DFT-PBEsol predicts that MgIrCuGa in F-43m, No. 216 has an atomic volume of 13.9 A^3/atom. SevenNet-0 (machine-learned potential) predicts that Sr4Zr3PbO12 in P-1, No. 2 has a bulk modulus K of 137 GPa. DFT (r2SCAN) predicts that Cd3NCl2I in Pm, No. 6 (remark: doubtful: it includes the strain energy of another functional's geometry) has a ΔEf of -0.60 eV/atom. DFT (r2SCAN) gives LaYRh2 in Pm, No. 6 an electronic density of states near the Fermi level (within about 0.4 eV) of 0.442 states/eV per atom, a maximum phonon frequency at Γ (simulation cell) of 155.4 cm-1 and a ΔE_mix vs. Cmcm LaRh and Cmcm YRh of 11.82 meV per atom. hybrid DFT (HSE06) predicts that MgSc3Ru2 in P4/mmm, No. 123 has an electronic density of states near the Fermi level (within about 0.2 eV) of 0.515 states/eV per atom. DFT (r2SCAN) gives AgHg2AlSe2S2 in Cm an atomic volume of 25.3 A^3/atom. r²SCAN+D3(BJ) gives Mg2CdZnO4 in I-42m, No. 121 (under biaxial strain of +1.6% in the (001) plane) an atomic volume of 12.7 A^3/atom. DFT-PBEsol gives Al2B2AsP3 in Pm a bulk modulus K of 107 GPa. DFT (r2SCAN) gives SrBiAsO6 in P312, No. 149 an average high-frequency dielectric constant of 3.820, a static refractive index n(0) averaged over directions of 1.954 and a birefringence (ne − no) of -0.320. DFT-PBEsol gives epsilon-FeSi-type nickel monosilicide an atomic volume of 11.2 A^3/atom. Experimentally, NiSi (Pnma) has a volume of 12.10 Å³/atom (diffraction). HISS predicts that permingeatite (Cu3SbSe4) has an atomic volume of 22.7 A^3/atom. As measured, it has a volume of 22.59 Å³/atom (diffraction). DFT (LDA) gives K4Na2AsSb in P-6m2, No. 187 a mh* (harmonic average over directions) of 0.601 m₀.